Within LDA, trigonal AlScP2 [#156] is found to have a V/N of 22.4 Å³/atom. tetragonal Al2PSb [#115] was studied in MACE-MPA-0+D3(BJ) (machine-learned potential) (remark: without LO-TO splitting), where its highest-frequency Γ mode without LO–TO splitting equals 380 cm^-1. MoNbCN [R3m] was studied in r²SCAN (remark: doubtful: it includes the strain energy of another functional's geometry), where its formation energy from the elements equals -0.56 eV per atom. As measured, SrTiO3 (Pm-3m) has a smallest direct gap of 3.75 eV (cubic perovskite, Γ-Γ). cubic SrTiO3 [Pm-3m] was studied in PBE0, where its computed direct gap E_g,dir equals 4.367 eV. Within MEAM (force field), orthorhombic Cu3Co7 [#38] (+1% uniaxial strain along [010]) is found to have a V/N of 11.4 Å³/atom. orthorhombic AlGa3P4 [#25] (-2% uniaxial strain along [001]) was studied in PBE, where its CBM effective mass equals 0.32 m_e. Within PBE, monoclinic HfCrAgS4 [#10] is found to have a maximum atom-resolved spin moment of 2.632 μ_B. monoclinic AlAgTe2 [#6] was studied in PBEsol, where its formation energy from the elements equals 0.01 eV per atom. Within LDA, ScV2N2Cl [P-6m2] (remark: doubtful: it includes the strain energy of another functional's geometry) is found to have a formation energy from the elements of -1.42 eV per atom. VHfSSe3 [P3m1] (spins alternating (10-10) planes) was studied in LDA, where its net magnetic moment μ equals 0.00 μB per atom. Measurements on CrTe (P63/mmc) find an ordered moment of 2.45 μB (NiAs type, for Cr). Within r²SCAN, NiAs-type CrTe [#194] is found to have a near-Fermi-level density of states (DOS, window half-width ≈ 0.2 eV) of 0.379 states/eV per atom, a Fermi-surface average of v_F of 4.038 10⁵ m/s, a spin polarisation of the electronic states near the Fermi level of 99.88 % and a maximum atom-resolved spin moment of 3.944 μ_B. When unstrained BAs (zinc blende, F-43m) is measured, the highest zone-centre phonon is 698 cm⁻¹ (single crystal, 294 K, Raman spectroscopy). Within rev-vdW-DF2, hexagonal BAs [#194] (+1% biaxial strain in the (0001) plane, other dimensions held) (remark: without LO-TO splitting) is found to have a highest-frequency Γ mode without LO–TO splitting of 781 cm^-1. Ru2CoIrSi8 [R-3m] was studied in PBEsol, where its formation energy from the elements equals -0.40 eV per atom. rhombohedral ZrAl2MgO6 [#155] was studied in HSEsol, where its computed energy band gap equals 5.33 eV. hexagonal TaB2 [#191] (on the lattice of VB2) was studied in r²SCAN (remark: without LO-TO splitting), where its highest-frequency Γ mode without LO–TO splitting equals 972 cm^-1. monoclinic Zr2Hf3S10 [#12] (-1% uniaxial strain along [010]) was studied in PBE+D3(BJ), where its V/N equals 21.5 Å³/atom. monoclinic Si2GeN4 [#11] (+1.2% biaxial strain in the (100) plane) was studied in PBEsol, where its computed energy band gap equals 3.40 eV. In experiments on unstrained AlP (F-43m), the zone-centre TO phonon is 54.6 meV, or 440 cm⁻¹ (300 K). Within PET-OMat-S+D3(BJ) (machine-learned potential), B3 AlP (+3.6% uniaxial strain along [110], other dimensions held) (remark: without LO-TO splitting) is found to have a highest-frequency Γ mode without LO–TO splitting of 430 cm^-1. Measurements on unstrained Cr2As (P4/nmm) find a volume of 13.64 Å³/atom (diffraction). tetragonal Cr2As [#129] (-2% biaxial strain in the (001) plane) was studied in PET-OMat-S (machine-learned potential), where its V/N equals 13.0 Å³/atom. orthorhombic ZrHfO4 [#65] was studied in PBE, where its V/N equals 12.9 Å³/atom. Within WC, orthorhombic CoFeB2 [#26] is found to have a net magnetic moment μ of 0.26 μB per atom. In experiments on unstrained SiC (cubic, F-43m), the smallest direct gap is 6.0 eV (300 K). 2H-SiC [P63mc] (-1.2% uniaxial strain along [1-100]) was studied in GW (G₀W₀@PBE), where its computed direct gap E_g,dir equals 4.992 eV. orthorhombic NiCoTi2Si2 [#38] (-1.5% biaxial strain in the (010) plane) was studied in PBEsol, where its maximum distance from Co to its first-shell neighbors equals 2.898 angstrom and its ε_zz (z normal to the (010) plane) equals 1.263 %. Within r²SCAN, orthorhombic ZrHfN2 [#43] (remark: doubtful: it includes the strain energy of another functional's geometry) is found to have a formation energy from the elements of -1.96 eV per atom. Within PBEsol, rhombohedral Si7C6Ge [#160] (at 8 GPa) is found to have a near-Fermi-level density of states (DOS, window half-width ≈ 0.4 eV) of 0.122 states/eV per atom. monoclinic TaScO4 [#15] was studied in r2SCAN+D3(BJ), where its energy difference ΔE with respect to the P-4m2 phase equals -89.35 meV/atom. tetragonal PbCo2Gd2 [#127] was studied in PBE+U, where its maximum atom-resolved spin moment equals 7.000 μ_B. Within PBEsol, hexagonal Pd2Ge [#194] is found to have a V/N of 14.6 Å³/atom. Within PBEsol+U, orthorhombic ZnMgSeTe [#25] is found to have a lowest zone-center optical phonon frequency (negative if imaginary) of 53.05 cm^-1. As measured, GaN (F-43m) has a band gap of 3.24 eV (zincblende, 300 K, direct). beta-GaN was studied in HSE06@PBE, where its computed energy band gap equals 3.03 eV. Within rSCAN, hexagonal WNb4C2N3 [#187] is found to have a V/N of 11.0 Å³/atom. Within HSE06@PBE, monoclinic Ga2GeSiO7 [#8] is found to have a computed direct gap E_g,dir of 4.226 eV.